compound & symmetry & system & functional & remark & result & observed \\
\hline
fluorite-type PtAl₂ & Fm-3m & - & HSE12s & - & wavenumber of the lowest-lying optical phonon at the Brillouin zone centre (negative if imaginary) 235.6 cm^-1 & - \\
Rb₃Al₂GaBi₃H₃ & R3 & under uniaxial strain of +1% in the [1-100] direction & HSE06 & - & computed smallest valence-to-conduction band gap at the same k-point 0.804 eV; strain energy per atom 0.427 meV per atom; uniaxial stress (+ tensile, − compressive) 0.481 GPa & - \\
PtNiSi & P4₂/mmc & - & r2SCAN & - & product of resistivity and electron mean free path along the c direction 6.665 10⁻¹⁶ Ω m² & - \\
NaRb₂TlF₆ & R-3 & (0001) in-plane biaxial strain of -1.5% & HSE06 & - & computed smallest valence-to-conduction band gap at the same k-point 5.715 eV & - \\
Ca2TlIO6 & R3 & - & LAK & - & computed bandgap 3.24 eV & - \\
Cu₂InAlSe₄ & I-4 & (001) in-plane biaxial strain of +1.5% & SevenNet-l3i5+D3(BJ) (machine-learned potential) & - & volume 23.0 Å3/atom & - \\
Al₆P₅As & Pmm2 & - & PBEsol & - & computed bandgap 1.21 eV & - \\
zinc-blende CdTe & F-43m & [110]–[001] shear strain: +1.5% & r2SCAN & - & strain energy per atom 0.490 meV per atom; tangential stress 0.299 GPa & - \\
PbZn₄Te₅ & Imm2 & - & PBEsol & - & volume 30.8 Å3/atom & - \\
MgCdO2 & Pmmn & on the lattice of MgZnO2 & r2SCAN+rVV10 & - & computed smallest valence-to-conduction band gap at the same k-point 3.175 eV & - \\
NaAlSe₂ & I4/mcm & - & WC & - & volume 22.7 Å3/atom & NaAlSe2 (C2/c): volume 24.88 Å³/atom (diffraction) \\
Ba₂PtO₄ & Cmmm & - & GW (G0W0@HSE06) & - & computed smallest valence-to-conduction band gap at the same k-point 3.034 eV & - \\
KCaI₂Br & Cmcm & - & PBEsol & - & mean electronic dielectric constant ε_∞ 3.554; polarization-averaged long-wavelength refractive index 1.885 & - \\
Al₂GaN₃ & P-3m1 & - & LDA & - & volume 8.5 Å3/atom & - \\
TaRuAl & Imma & - & PBEsol+DMFT & - & computed bandgap 0.00 eV & - \\
Rb₃YCl₆ & R-3 & - & PBEsol & - & elastic constant C33 16.68 GPa; elastic constant C44 5.25 GPa; Poisson's ratio ν_H in the Hill approximation 0.340; polycrystalline longitudinal sound velocity 2.823 km/s; shear sound speed (polycrystalline) 1.392 km/s; elastic Debye temperature θ_D 142.7 K & - \\
Mg₃BeS₂Se₂ & R3m & - & PET-MAD-S 1.6 (machine-learned potential) & without LO-TO splitting & top zone-centre optical mode 614 cm^-1 & - \\
KNa₂TlBr₂Cl₂ & P2/m & - & SCAN & doubtful: it includes the strain energy of another functional's geometry & excess enthalpy over a mechanical mixture of P2/m KNa₂TlCl₄ and P2/m KNa₂TlBr₄ 11.98 meV per atom & - \\
CaMgRh₂N₂ & P4/mmm & - & SevenNet-l3i5 (machine-learned potential) & - & volume 14.4 Å3/atom & - \\
PdP₂O₆ & Pmna & - & r2SCAN & - & wavenumber of the lowest-lying optical phonon at the Brillouin zone centre (negative if imaginary) 43.74 cm^-1 & - \\
LuCoIrGe2 & I-4m2 & +1.5% biaxial strain in the (001) plane, other dimensions held & LDA & - & DOS within ~0.2 eV of E_F 0.561 states/eV per atom & - \\
CaAuZn₂ & R3m & - & PET-MAD-S 1.6 (machine-learned potential) & without LO-TO splitting & top zone-centre optical mode 199 cm^-1 & - \\
La₂Pt & I4/mcm & cell parameters taken from La₂Ni & r2SCAN+rVV10 & - & DOS within ~0.2 eV of E_F 0.987 states/eV per atom & - \\
TiPt₃S₆Se₂ & P3m1 & - & HSE06+D3(BJ) & doubtful: the gap is so narrow that the bands may be crossed or inverted & computed bandgap 0.07 eV & - \\
Ca₄BiTeSBr & I-4m2 & - & PBEsol & - & G_H 24.67 GPa; E_VRH 61.22 GPa; highest zone-center phonon frequency of the computed cell 219.8 cm^-1; excess enthalpy over a mechanical mixture of I4/mmm Ca₄BiTe₂Br and I4/mmm Ca₄BiS₂Br 2.494 meV per atom; Poisson's ratio ν_H in the Hill approximation 0.241; polycrystalline longitudinal sound velocity 4.051 km/s & - \\
LaTaSi₃ & P6₃/mmc & - & HSE06 & doubtful: it includes the strain energy of another functional's geometry & enthalpy of formation -0.67 eV per atom & - \\
GeSiS2Se2 & C2 & - & PET-OMat-S (machine-learned potential) & - & wavenumber of the lowest-lying optical phonon at the Brillouin zone centre (negative if imaginary) 51.53 cm^-1; mean κ_lat (T = 300 K) 4.506 W/(m K); average lattice thermal conductivity of the isotopically pure crystal at room temperature 4.623 W/(m K) & - \\
CsGaSbH & P3m1 & - & PET-MAD-S 1.6 (machine-learned potential) & - & volume 28.2 Å3/atom & - \\
SiBr₃ & R-3 & external pressure of 3 GPa & evGW@r2SCAN & doubtful: the step to a band edge, which was taken from another method's bands, may not hold here & computed bandgap 6.67 eV & - \\
V₅Ir & Cmmm & - & r2SCAN+SOC & - & enthalpy of formation -0.36 eV per atom & - \\
AgInTe₂ & I-42m & (110) in-plane biaxial strain of +0.5% & evGW0@r2SCAN & - & computed smallest valence-to-conduction band gap at the same k-point 1.946 eV & unstrained AgInTe2 (I-42d): smallest direct gap 1.12 eV (300 K, absorption) \\
CsNa₄CuO₂Se & P4/mmm & - & MACE-MPA-0 (machine-learned potential) & without LO-TO splitting & top zone-centre optical mode 634 cm^-1 & - \\